Computed values

intermetallic Ru5Cu2Al7 (P4/mmm, tetragonal) (under biaxial strain of +2.4% in the (001) plane, other dimensions fixed) was studied in PET-OMat-S (machine-learned potential), where its strain energy equals 17.70 meV/atom and its mean biaxial stress (tension positive) equals 8.314 GPa.
In2NAs (P-4m2, tetragonal) was studied in PBEsol, where its ρ_calc equals 6.254 g cm⁻³, its average distance from each atom to its closest neighbor equals 2.324 Å, its lattice parameter along the a axis equals 3.904 Å, its cell parameter along the c axis equals 5.549 Å and its ⟨d⟩ from the N site to its 4 NNs equals 2.243 Å.
Within PBE, ordered Mg0.25Zn0.75S0.5Se0.5 (P3m1, trigonal) (ε_[0001] = -0.75%, uniaxial) is found to have a strain energy of 0.370 meV/atom and a uniaxial stress σ (positive in tension) of -0.703 GPa.
Within PET-OMAD-S (machine-learned potential), cesium yttrium cadmium selenide (CsYCdSe3) (Cmcm, orthorhombic) (ε_biax = +1% in the (010) plane) is found to have a cell volume per atom of 30.9 A^3/atom. In the lab, unstrained CsYCdSe3 (Cmcm) shows a volume of 30.91 Å³/atom (153 K, diffraction).